DFT results

Formula & Space group & Functional & Calculated band-gap energy [eV] & measured \\
\hline
rhombohedral CdMnO$_{2}$ (cadmium manganese oxide) & R$\bar{3}$m, #166 & GGA-PBE & 0.0 & - \\
monoclinic CdZn$_{3}$Se$_{4}$ (cadmium zinc selenide) & Pm, #6 & HSE & 2.2 & CdZn3Se4 (alloy, F-43m): band gap = 2.46 eV (film, 15 K, photoluminescence) \\